Calculated properties

| compound | space group | case | theory | remark | result | observed |
|---|---|---|---|---|---|---|
| VMoC | P31m | - | r2SCAN | - | density of states within about 0.2 eV of the Fermi level 0.562 states/eV per atom | - |
| Zn₅MgSr | I4̄m2 | - | LDA | - | density of states within about 0.2 eV of the Fermi level 0.297 states/eV per atom | - |
| Zn₃Ni₂Ti₃ | P6̄2m | - | HSE06 | - | density of states within about 0.2 eV of the Fermi level 0.571 states/eV per atom | - |
| Ni2Cu2Ge | P-3m1 | on the lattice of Ni2Zn2Ge | MS2 | - | density of states within about 0.2 eV of the Fermi level 0.576 states/eV per atom | - |
| Zn₂NiCuSr | Cmcm | - | r²SCAN+rVV10 | - | density of states within about 0.2 eV of the Fermi level 0.495 states/eV per atom | - |
| AgNiTi₂ | Fm3̄m | - | LDA | - | density of states within about 0.2 eV of the Fermi level 1.635 states/eV per atom; mean Fermi velocity 2.392 10⁵ m/s | - |
| Bi₂TlIn | I4̄2d | - | GAM | - | density of states within about 0.2 eV of the Fermi level 0.253 states/eV per atom | - |
| Nb3Co4Zn | R-3m | - | HSE06 | - | density of states within about 0.2 eV of the Fermi level 0.441 states/eV per atom; spin polarisation near the Fermi level 33.68 %; largest spin moment on one atom 1.786 μB | - |
| Cr₂SrC₂ | I4/mmm | -1% isotropic strain within the (001) plane | PBEsol | - | density of states within about 0.2 eV of the Fermi level 0.871 states/eV per atom; spin polarisation near the Fermi level -4.81 %; largest spin moment on one atom 0.229 μB; energy relative to the unstrained cell 1.873 meV/atom; mean in-plane stress, positive in tension -1.980 GPa | - |
| NbPd3 | P63/mmc | - | WC | - | density of states within about 0.2 eV of the Fermi level 0.574 states/eV per atom | - |
| Al₂In₃NAs₄ | R3m | - | HSE06 | - | density of states within about 0.2 eV of the Fermi level 0.031 states/eV per atom | - |
| Cu2Sb-type MnAlGe | P4/nmm | +1% biaxial strain in the (110) plane | rev-vdW-DF2 | - | density of states within about 0.2 eV of the Fermi level 0.617 states/eV per atom; spin polarisation near the Fermi level -35.78 %; largest spin moment on one atom 1.857 μB; energy relative to the unstrained cell 2.448 meV/atom; mean in-plane stress, positive in tension 2.650 GPa | unstrained MnAlGe (P4/nmm): ordered moment 1.4 μB (powder, for Mn, neutron diffraction) |
| SnIn₂Pd₂ | P3̄m1 | - | r2SCAN | - | density of states within about 0.2 eV of the Fermi level 0.240 states/eV per atom; Drude plasma energy (mean over directions) 5.324 eV; Drude plasma energy (in the basal plane) 5.945 eV; Drude plasma energy (along c) 3.785 eV; resistivity times mean free path, ρλ (mean over directions) 17.71 10⁻¹⁶ Ω m²; resistivity times mean free path, ρλ (in the basal plane) 14.47 10⁻¹⁶ Ω m² | - |
| TiNi2In | Fm-3m | - | r2SCAN | - | density of states within about 0.2 eV of the Fermi level 0.829 states/eV per atom; mean Fermi velocity 2.963 10⁵ m/s | - |
| Cr₄NbHf | F4̄3m | -1.5% isotropic strain within the (110) plane | r2SCAN | - | density of states within about 0.2 eV of the Fermi level 0.560 states/eV per atom; energy relative to the unstrained cell 7.032 meV/atom; mean in-plane stress, positive in tension -5.379 GPa | - |
| Mn₄SSeTe₂ | R3m | at the lattice parameters of Zn₄SSeTe₂ | r2SCAN | - | density of states within about 0.2 eV of the Fermi level 0.254 states/eV per atom; spin polarisation near the Fermi level -62.24 %; largest spin moment on one atom 4.481 μB | - |
| In₂ZnLaAl | I4̄m2 | at the lattice parameters of MgLaZnIn₂ | HISS+SOC | - | density of states within about 0.2 eV of the Fermi level 0.338 states/eV per atom | - |
| GaInTi₄ | C2/m | - | LDA | - | density of states within about 0.2 eV of the Fermi level 0.874 states/eV per atom | - |
| In₂Sc₆O | Fm3̄m | - | rev-vdW-DF2 | - | density of states within about 0.2 eV of the Fermi level 1.097 states/eV per atom | - |
| ZnLaSn | P4/nmm | on the lattice of MgLaSn | PBEsol | - | density of states within about 0.2 eV of the Fermi level 0.777 states/eV per atom; Drude plasma energy (mean over directions) 3.294 eV; Drude plasma energy (in the basal plane) 3.700 eV; Drude plasma energy (along c) 2.275 eV; resistivity times mean free path, ρλ (mean over directions) 19.04 10⁻¹⁶ Ω m²; resistivity times mean free path, ρλ (in the basal plane) 16.15 10⁻¹⁶ Ω m² | - |
| Nb2Pt | I4/mcm | - | HSE06 | - | density of states within about 0.2 eV of the Fermi level 0.658 states/eV per atom | - |
| Cu₄AuHf | F4̄3m | -1% isotropic strain within the (001) plane | HSE06 | - | density of states within about 0.2 eV of the Fermi level 0.389 states/eV per atom; energy relative to the unstrained cell 2.318 meV/atom; mean in-plane stress, positive in tension -2.722 GPa | - |
| Heusler Co₂MnGe | - | -0.8% uniaxial deformation along [111] | HSE06 | - | density of states within about 0.2 eV of the Fermi level 0.454 states/eV per atom; spin polarisation near the Fermi level -26.72 %; largest spin moment on one atom 3.644 μB; energy relative to the unstrained cell 0.564 meV/atom; uniaxial stress, positive in tension -2.107 GPa | unstrained Co2MnGe (Fm-3m): ordered moment 3.25 μB (for Mn, XMCD) |
| AlB2-type scandium diboride | P6/mmm | -1.6% isotropic strain within the (0001) plane | HSE12s | - | density of states within about 0.2 eV of the Fermi level 0.230 states/eV per atom; mean Fermi velocity 7.324 10⁵ m/s; energy relative to the unstrained cell 9.421 meV/atom; mean in-plane stress, positive in tension -9.831 GPa | - |
| tantalum diselenide | R3̄m | -0.75% uniaxial deformation along [112̄0] | HSE06+D3(BJ) | - | density of states within about 0.2 eV of the Fermi level 0.405 states/eV per atom; mean Fermi velocity 6.639 10⁵ m/s; energy relative to the unstrained cell 0.521 meV/atom; uniaxial stress, positive in tension -1.087 GPa | - |
| AlCu₂Mo | P4mm | - | r2SCAN | - | density of states within about 0.2 eV of the Fermi level 0.384 states/eV per atom; mean Fermi velocity 5.375 10⁵ m/s; Drude plasma energy (mean over directions) 5.147 eV; Drude plasma energy (in the basal plane) 5.511 eV; Drude plasma energy (along c) 4.328 eV; resistivity times mean free path, ρλ (mean over directions) 11.75 10⁻¹⁶ Ω m² | - |
| L12 InMg₃ | Pm3̄m | - | rev-vdW-DF2 | - | density of states within about 0.2 eV of the Fermi level 0.406 states/eV per atom; mean Fermi velocity 10.62 10⁵ m/s | - |
| FeCeGe₃ | I4mm | -2% uniaxial deformation along [001] | PBEsol | doubtful: the average over energy may be far from the value at the Fermi level itself, and can even change the other way | density of states within about 0.2 eV of the Fermi level 1.084 states/eV per atom | - |
| PbCdRhIr | F4̄3m | at the lattice parameters of IrRhCdGa | HSE06 | - | density of states within about 0.2 eV of the Fermi level 0.416 states/eV per atom; mean Fermi velocity 5.226 10⁵ m/s | - |
| SmKSe₂ | R3̄m | at p = 0.5 GPa | PBEsol+SOC | - | density of states within about 0.2 eV of the Fermi level 2.058 states/eV per atom; largest spin moment on one atom 5.151 μB; largest orbital moment on one atom, in size 1.978 μB | - |
| W₅Nb₃ | Cmmm | - | SCAN | - | density of states within about 0.2 eV of the Fermi level 0.436 states/eV per atom | - |
| B19 IrW | Pmma | +0.8% isotropic strain within the (001) plane | r2SCAN | - | density of states within about 0.2 eV of the Fermi level 0.588 states/eV per atom; mean Fermi velocity 6.030 10⁵ m/s; energy relative to the unstrained cell 4.233 meV/atom; mean in-plane stress, positive in tension 5.861 GPa | - |